DFT results

Within DFT (r2SCAN), Pt2Ge (space group Pnma) is found to have a density of states within about 0.4 eV of the Fermi level of 0.236 states/eV per atom. Within PW91, Sr₂NbTiO₆ (space group P4/mmm) is found to have an energy of formation of -3.20 eV/atom. Within DFT-LDA, beta-Sn₃N₄ is found to have an elastic constant C33 of 293.9 GPa and an elastic constant C44 of 41.37 GPa. Within r2SCAN+D3(BJ), In₃GaSe₃S (space group P3m1) is found to have a calculated smallest direct gap of 0.798 eV. Within DFT (PBEsol), cubic BaNbO₃ is found to have a bulk modulus of 187 GPa. W₂MoSi₆ (space group C2/m) (+1.5% biaxial strain in the (001) plane) was studied in PET-MAD-S 1.6 (machine-learned potential), where its energy relative to the unstrained cell equals 8.646 meV/atom and its mean in-plane stress, positive in tension equals 6.667 GPa. BaSrTi₂O₆ (space group Imm2) was studied in GW (G0W0 from PBE), where its calculated smallest direct gap equals 3.585 eV. Experimentally, BaSrTi2O6 (alloy, Pm-3m) has a smallest direct gap of 3.96 eV (film, optical transmittance). Within DFT (PBE), Sr2ZrTiO6 (space group I4/m) is found to have an energy relative to the Pmm2 structure of -20.53 meV/atom. PbSnO₃ (space group Pm3̄m) (on the lattice of BaSnO3) was studied in GW (G0W0 from PBE), where its calculated band gap equals 1.50 eV. In the lab, unstrained PbSnO3 (Fd-3m) shows a band gap of 2.8 eV (powder, UV-vis diffuse reflectance). Within PET-MAD-S 1.6+D3(BJ) (machine-learned potential), AlBNSb (space group P6̄m2) is found to have a volume of 20.1 Å³/atom. NbTiSi₄ (space group C2/m) (+0.75% biaxial strain in the (001) plane) was studied in DFT (PBEsol), where its density of states within about 0.4 eV of the Fermi level equals 0.406 states/eV per atom, its energy relative to the unstrained cell equals 1.426 meV/atom and its mean in-plane stress, positive in tension equals 1.806 GPa. CdMnTe₂ (space group Cm) (+0.75% biaxial strain in the (001) plane) was studied in PBEsol0 (remark: doubtful: the step to a band edge, which was taken from another method's bands, may not hold here), where its calculated band gap equals 2.73 eV. Measurements on unstrained CdMnTe2 (alloy, F-43m) find a band gap of 2.2 eV (293 K, optical absorption edge). Within DFT-LDA, In₃Ga₂P₅ (space group I4̄m2) (+2.4% uniaxial strain along [100], other dimensions held) is found to have a mean electron mass of 0.06 m_e. SiSn (space group P3m1) was studied in DFT (r2SCAN), where its shear modulus (Hill average) equals 42.00 GPa, its Young's modulus (Hill average) equals 103.2 GPa, its elastic constant C11 equals 127.0 GPa, its elastic constant C12 equals 37.65 GPa and its elastic constant C13 equals 23.66 GPa. Ga2AlNAs2 (space group I-4m2) was studied in PET-OMAD-S (machine-learned potential), where its energy of formation equals -0.21 eV/atom. c-BP (+1.6% biaxial strain in the (001) plane) was studied in AM05, where its calculated smallest direct gap equals 3.074 eV. In the lab, BP (F-43m) shows a smallest direct gap of 4.25 eV (film, photo- and electroreflectance). Within PBE+U, Cs₂Ti₆V₂O₁₇ (space group C2/m) is found to have a volume of 14.4 Å³/atom. Within revPBE, Mg2Zn (space group P-6m2) is found to have a density of states within about 0.2 eV of the Fermi level of 0.352 states/eV per atom. Within DFT (PBEsol), δ′-Ti2N (space group I41/amd) (at 5 GPa) is found to have a volume of 12.0 Å³/atom. Experiment gives Ti2N (I41/amd) at ambient pressure a volume of 12.58 Å³/atom (diffraction). zincblende BN (at 6 GPa) was studied in MS2, where its volume equals 5.8 Å³/atom. Experimentally, BN (F-43m) at ambient pressure has a volume of 5.91 Å³/atom (diffraction). Within SCAN, CaAsO3 (space group Fm-3m) is found to have a mean electron mass of 0.23 m_e. Within SCAN, YNbO4 (space group P-4m2) (remark: doubtful) is found to have a mean electron mass of 0.70 m_e. Within rev-vdW-DF2, ZnSnO₂ (space group P2₁/m) is found to have a mean distance from the Zn site to its 4 nearest neighbours of 2.042 Å. Within rev-vdW-DF2, Na6Cl5Br (space group Cmmm) (-0.5% biaxial strain in the (010) plane) is found to have a mean electron mass of 0.38 m_e. SnSi₃ (space group Fmm2) (+5.4% shear strain between [100] and [001]) was studied in rSCAN (remark: doubtful: so small a gap may close between the k-points), where its calculated band gap equals 0.08 eV. cubic perovskite KMgF3 (space group Pm-3m) (-0.5% biaxial strain in the (110) plane) was studied in DFT (PBE), where its static permittivity equals 6.8. When unstrained KMgF3 (Pm-3m) is measured, the static permittivity is 5.39 (single crystal, infrared reflectivity at room temperature). 2H-SnS₂ was studied in DFT (PBEsol), where its calculated band gap equals 1.13 eV. As measured, SnS2 (P-3m1) has a band gap of 2.2 eV (2H, indirect). VZn2Ge (space group P4/mmm) was studied in DFT (r2SCAN), where its density of states within about 0.2 eV of the Fermi level equals 0.548 states/eV per atom, its mean Fermi velocity equals 4.218 10⁵ m/s, its spin polarisation near the Fermi level equals 46.74 % and its largest spin moment on one atom equals 1.586 μB. Within PBE0, SnSi3C4 (space group Pmm2) is found to have a calculated smallest direct gap of 2.795 eV. VC (space group Fm3̄m) (on the lattice of NbC) was studied in DFT (PBE), where its mean distance to the nearest neighbour equals 2.244 Å and its mean distance from the V site to its 6 nearest neighbours equals 2.244 Å. Mg₅SnO₆ (space group C2/m) was studied in DFT (PBE), where its mean electron mass equals 0.87 m_e. FePt (space group Imm2) was studied in DFT (PBEsol), where its density of states within about 0.2 eV of the Fermi level equals 0.802 states/eV per atom, its spin polarisation near the Fermi level equals -35.53 % and its largest spin moment on one atom equals 2.973 μB. In the lab, FePt (CuAuI type, P4/mmm) shows an ordered moment of 2.8 μB (for Fe, 300 K, atomically ordered).